Calculated properties

WLuMgCaO$_{6}$ [Cm, monoclinic], keeping the CaMgScWO$_{6}$ lattice
functional: r2SCAN
density of states within about 0.2 eV of the Fermi level: 0.465 states/eV per atom

CuCo$_{2}$Nb [Fm$\bar{3}$m, cubic]
functional: LAK
remark: doubtful: a missing or small moment may come from starting with too little spin, or none
density of states within about 0.2 eV of the Fermi level: 0.333 states/eV per atom
mean Fermi velocity: 2.934 10⁵ m/s

Zn$_{2}$Ag$_{4}$ScYSr$_{2}$ [C222, orthorhombic]
functional: AM05
density of states within about 0.2 eV of the Fermi level: 0.908 states/eV per atom

Ti3O [R-3c], on the lattice of Zr3O
functional: HISS
density of states within about 0.2 eV of the Fermi level: 0.406 states/eV per atom

Pt$_{2}$RhMo$_{3}$ [P4/mmm, tetragonal], keeping the Ta$_{3}$RhPt$_{2}$ lattice
functional: PBEsol+SOC
density of states within about 0.2 eV of the Fermi level: 0.927 states/eV per atom

TaC$_{2}$ [P6/mmm, hexagonal], keeping the TaB$_{2}$ lattice
functional: HSE06
density of states within about 0.2 eV of the Fermi level: 0.395 states/eV per atom
mean Fermi velocity: 9.160 10⁵ m/s

L10 PtCo, uniaxial strain ε = -2.4% along [110]
functional: BLYP
density of states within about 0.2 eV of the Fermi level: 1.133 states/eV per atom
mean Fermi velocity: 3.812 10⁵ m/s
spin polarisation near the Fermi level: -65.99 %
largest spin moment on one atom: 1.954 μB
lab value: PtCo (P4/mmm): ordered moment = 1.7 μB (for Co, on a powder)

MgZrGa2 [P4/mmm]
functional: r2SCAN
density of states within about 0.2 eV of the Fermi level: 0.275 states/eV per atom
mean Fermi velocity: 7.837 10⁵ m/s
shear modulus (Hill average): 64.81 GPa
Young's modulus (Hill average): 157.9 GPa
elastic constant C11: 171.3 GPa
elastic constant C12: 39.06 GPa